Calculated properties

| formula | space group | system | method | remark | bulk modulus [GPa] | experiment |
|---|---|---|---|---|---|---|
| Ag2CuIn | P4/mmm | - | MACE-MPA-0 (machine-learned potential) | - | 80 | - |
| TiMg | Pm-3m | - | PBEsol | - | 75 | - |
| MgZnI4 | P2/m | - | MACE-MPA-0+D3(BJ) (machine-learned potential) | - | 20 | - |
| WFe2Al | I4/mmm | - | PBE | - | 219 | - |
| beta-HgS | - | on the lattice of CdS | r2SCAN+rVV10 | - | 69 | unstrained HgS (phase not stated): bulk modulus = 68.6 GPa |
| CdTaO3 | Pm-3m | - | SevenNet-0 (machine-learned potential) | - | 173 | - |
| RuPtNiSi6 | P3m1 | - | MACE-MPA-0 (machine-learned potential) | - | 157 | - |
| Li2CdPb | Fm-3m | - | PET-OMat-S (machine-learned potential) | - | 32 | - |
| HfWN2 | P-3m1 | - | PET-OMat-S (machine-learned potential) | - | 309 | - |
| Hg2Zn3S2Se3 | R3m | - | Stillinger-Weber (force field) | - | 68 | - |
| NbNi3 | Pm-3m | at 7.5 GPa | PET-OMat-S (machine-learned potential) | - | 229 | - |
| In4GaP3Sb2 | R3m | - | PET-MAD-S 1.6 (machine-learned potential) | - | 54 | - |
| Ga3As2Sb | I-4m2 | - | PBEsol | - | 61 | - |
| ZnHgSSe | R3m | - | Stillinger-Weber (force field) | - | 71 | - |
| HfS2 | Fd-3m | - | PBEsol | - | 46 | HfS2 (P-3m1): bulk modulus = 31.9 GPa |
| Al2MoO6 | P42/mnm | - | CHGNet 0.3.0 (machine-learned potential) | - | 180 | - |
| HfSnSi2O8 | I-4m2 | - | r²SCAN | - | 227 | - |
| MgO | P63mc | on the lattice of ZnO | SevenNet-l3i5 (machine-learned potential) | - | 112 | unstrained MgO (Fm-3m): bulk modulus = 163.1 GPa (experimental value quoted from Sinogeikin and Bass) |
| NiZrF6 | Fm-3m | - | PBE | - | 83 | - |
| Fe2Pt3PdNi2 | Pmm2 | - | MACE-MPA-0 (machine-learned potential) | - | 215 | - |
| ScCu2InO4 | P-3m1 | - | PBEsol | - | 141 | - |
| zinc-blende SiGe | F-43m | - | PBE | - | 74 | - |
| RhPtCu6 | P-6m2 | - | MACE-MPA-0 (machine-learned potential) | - | 153 | - |
| CdCl2 | R-3m | - | PBE+D3(BJ) | - | 22 | - |
| YZr2Ni3Al3 | Ima2 | - | PET-OMat-S (machine-learned potential) | - | 114 | - |
| Hg2ZnTe3 | I-4m2 | - | PET-OMat-S+D3(BJ) (machine-learned potential) | - | 42 | - |
| CoPtSi2 | Pmm2 | - | PET-OMat-S (machine-learned potential) | - | 191 | - |
| cubic ZnS | - | - | PBEsol+U | - | 79 | bulk modulus = 78 GPa (cubic, polycrystal, 293 K) |
| Ag | Fm-3m | - | EAM (force field) | - | 104 | bulk modulus = 100.7 GPa (298 K, isothermal) |
| ScAlO3 | R3 | - | SevenNet-0 (machine-learned potential) | - | 166 | ScAlO3 (orthorhombic perovskite, Pnma): bulk modulus = 232 GPa (298 K) |
| KLaTi2O6 | Amm2 | - | LDA | doubtful | 207 | - |
| WPdGe2 | P21 | - | PET-OMat-S (machine-learned potential) | - | 152 | - |